First-principles data

1. wurtzite-derived Mg2SbN3, uniaxial [001] strain of -1.6%: HSE06 computed smallest direct gap 2.687 eV
2. SrOs2O6 (P-31m), +1.5% biaxial strain parallel to (0001): r²SCAN-L energy relative to the unstrained cell 4.800 meV/atom, mean in-plane stress, positive in tension 3.975 GPa
3. ordered Mg0.5Zn0.5O (R-3m), uniaxial [0001] strain of +1.6%: r2SCAN mean transverse strain -0.353 %
4. GdCuMnGe2 (I-4m2), -2.4% biaxial strain parallel to (100): SevenNet-l3i5 (machine-learned potential) volume 17.1 Å³ per atom
5. bromine(I) chloride (BrCl) (Cmcm), +1% biaxial strain parallel to (100): PBEsol+D4 (remark: doubtful: it relaxed to a cell whose proportions differ from the given one's by over 8%; without LO-TO splitting) top optical phonon 283 cm⁻¹
6. paraelectric barium aluminum oxide, uniaxial [1-100] strain of +1.5%: PBEsol (remark: without LO-TO splitting) top optical phonon 960 cm⁻¹
7. Ti6TaAlC4 (P-6m2): HISS computed band gap 0.00 eV
8. scandium orthoaluminate (ScAlO3) (R-3): PBEsol energy of formation -3.34 eV per atom
9. dipotassium diselenide (KSe) (P6_3/mmc): PBEsol (remark: without LO-TO splitting) top optical phonon 252 cm⁻¹
10. NaLiCoSnO4 (P2/m): HSE06 density 5.194 g/cm³, mean distance to the nearest neighbour 2.120 Å, lattice constant a 5.428 Å, lattice constant b 3.077 Å, lattice constant c 5.615 Å, β of the conventional cell 112.2 °
11. NbMo3Pd8 (C2/m): mBEEF density of states within about 0.4 eV of the Fermi level 0.588 states/eV per atom
12. ordered RhZn0.5Mg0.5 (P4/mmm): PBEsol elastic Debye temperature 398.1 K
13. Ag3Ga (Pm-3m): PBEsol+SOC volume 16.4 Å³ per atom
14. silicon(IV) selenide (SiSe2) (I-42d): HSE06+D3(BJ) computed smallest direct gap 3.043 eV
15. LiYRhSb (F-43m): TM hole mass (harmonic mean over directions) 0.312 m_e
16. SrHfSb (I4/mmm): r2SCAN density 7.330 g/cm³, mean distance to the nearest neighbour 3.125 Å, lattice constant a 4.450 Å, lattice constant c 17.75 Å, mean distance from the Hf site to its 8 nearest neighbours 3.094 Å
17. lithium aluminum diselenide (LiAlSe2) (I-42d): r2SCAN volume 23.2 Å³ per atom
18. ordered GeS1.75Te0.25 (R3m): PET-MAD-S 1.6 (machine-learned potential) (remark: without LO-TO splitting) top optical phonon 341 cm⁻¹
19. AlB4N5 (I-4m2), +2% uniaxial strain along [110], other dimensions held: GFN1-xTB (tight binding) energy relative to the unstrained cell 4.625 meV/atom, uniaxial stress, positive in tension 10.63 GPa
20. L21 FeCo2Ga, +2.4% biaxial strain parallel to (001): PBEsol+DMFT computed band gap 0.00 eV [lab value: unstrained FeCo2Ga (Fm-3m): band gap = 0 eV (metallic, no gap)]
21. VSi5C6 (P3m1): r2SCAN net moment 0.08 μB per atom
22. ZnCdP4 (Pc), +3% shear strain between [010] and [001]: r2SCAN lowest optical phonon at the zone centre (negative if imaginary) 67.58 cm⁻¹, mean electronic relative permittivity 8.968, long-wavelength refractive index (mean over directions) 2.995
23. BaLaZn3In (P3m1): PBEsol computed band gap 0.00 eV
24. TaRuRhGa (F-43m): MS0 energy of formation -0.57 eV per atom